{"compound": "Ag7BiCu8Al16S32", "space_group": "Cmm2, no. 35", "method": "r²SCAN", "volume [Å³ per atom]": 19.9}
{"compound": "Lu2Si3O3N4", "space_group": "P-421m, no. 113", "method": "an estimate of Ce³⁺'s light (PBEsol ΔSCF and a learned potential's force constants, scaled to measurement)", "estimated energy of Ce³⁺'s 5d-4f emission [eV]": 2.54}